Computed values

rev-vdW-DF2 predicts that ZrWS3Se (P3m1) has a mean atomic volume of 20.4 Å³/atom. PET-OMAD-S (machine-learned potential) predicts that In$_2$AlGa$_3$P$_6$ (No. 1) has a mean atomic volume of 21.8 Å³/atom. PET-OMat-S (machine-learned potential) gives Na$_2$RbPS$_4$ (No. 121) a mean atomic volume of 26.7 Å³/atom. HSE06 predicts that ordered HgGe$_{0.5}$Si$_{0.5}$As$_2$ (No. 82) (+2% axial strain in the [001] direction) has a mean atomic volume of 24.7 Å³/atom. LDA predicts that Pb$_4$CdSTe$_4$ (No. 166) ((0001) in-plane biaxial strain of -0.8%) has a mean atomic volume of 29.8 Å³/atom. MACE-MPA-0 (machine-learned potential) gives LaAu$_2$Zn$_2$ (No. 139) (+0.5% axial strain in the [001] direction) a mean atomic volume of 21.2 Å³/atom. In experiments on ZnAs (Pbca) at ambient pressure, the volume is 19.46 Å³/atom (100 K, diffraction). PET-OMat-S (machine-learned potential) gives orthorhombic zinc monoarsenide (pressure: 12 GPa) a mean atomic volume of 17.5 Å³/atom. r²SCAN+rVV10 gives Rb$_2$CaThSe$_4$ (No. 10) a mean atomic volume of 32.1 Å³/atom. PBEsol gives ordered Sn$_{0.25}$Si$_{0.25}$Ge$_{0.5}$ (No. 115) (pressure: 1 GPa) a mean atomic volume of 24.2 Å³/atom. HSE06 predicts that copper metavanadate (CuV$_2$O$_6$) (No. 2) (+0.5% axial strain in the [001] direction) has a mean atomic volume of 13.2 Å³/atom. WC gives BeZnS$_2$ (No. 115) ((001) in-plane biaxial strain of +3%) a mean atomic volume of 17.1 Å³/atom. In the lab, ZnS (P63mc) shows a volume of 19.81 Å³/atom (diffraction). HSE06 predicts that ZnS (P3m1) has a mean atomic volume of 20.0 Å³/atom. In experiments on unstrained PdSi (Pnma), the volume is 14.51 Å³/atom (diffraction). HSE06 gives MnP-type palladium monosilicide ((100) in-plane biaxial strain of -1.2%) a mean atomic volume of 14.4 Å³/atom. PET-OMat-S+D3(BJ) (machine-learned potential) predicts that ordered Mg$_{0.875}$Zn$_{0.125}$O (No. 166) has a mean atomic volume of 9.4 Å³/atom. SevenNet-l3i5 (machine-learned potential) gives Cs3KAuI2Cl (Pm) a mean atomic volume of 50.1 Å³/atom. r²SCAN gives GeSi$_5$ (No. 119) a mean atomic volume of 20.5 Å³/atom. HSE06 predicts that CoPd$_5$ (No. 65) has a mean atomic volume of 14.7 Å³/atom. CHGNet 0.3.0 (machine-learned potential) gives SrFeF$_6$ (No. 148) a mean atomic volume of 15.8 Å³/atom. SevenNet-0 (machine-learned potential) predicts that Cu5Pb (R32) has a mean atomic volume of 14.5 Å³/atom. r²SCAN gives Al$_2$CoRh$_3$Ni$_2$ (No. 69) (remark: doubtful) a mean atomic volume of 12.5 Å³/atom. PBEsol predicts that ordered SrInAlTe$_{2.5}$Se$_{1.5}$ (No. 1) has a mean atomic volume of 31.6 Å³/atom. LDA predicts that Cs3K3TeS2Se3 (R3) has a mean atomic volume of 35.8 Å³/atom. HSE06 predicts that HfAl$_5$ (No. 65) has a mean atomic volume of 16.9 Å³/atom. PET-OMat-S (machine-learned potential) predicts that YCo$_2$Si$_2$ (No. 139) has a mean atomic volume of 14.6 Å³/atom. AM05 predicts that NbRuSi (No. 107) has a mean atomic volume of 14.1 Å³/atom. r²SCAN gives TaNb$_2$C$_2$ (No. 127) a mean atomic volume of 12.1 Å³/atom. SOGGA gives Ir$_7$Zn (No. 225) a mean atomic volume of 13.9 Å³/atom. rVV10 predicts that ordered Ba$_{0.5}$Sr$_{0.5}$Mg$_2$AuAg (No. 38) has a mean atomic volume of 25.6 Å³/atom. As measured, unstrained SrO2 (I4/mmm) has a volume of 13.76 Å³/atom (diffraction). r²SCAN predicts that SrO2 (Cmcm) (-3% uniaxial strain along [100]) has a mean atomic volume of 17.2 Å³/atom. HSE06 predicts that Sn4Ge7Si (P3m1) (-1% biaxial strain in the (0001) plane) has a mean atomic volume of 26.1 Å³/atom. rVV10 predicts that HfPtSe3Te (P3m1) (+0.75% biaxial strain in the (0001) plane) has a mean atomic volume of 25.8 Å³/atom. rVV10 gives BSeF (No. 38) a mean atomic volume of 19.4 Å³/atom.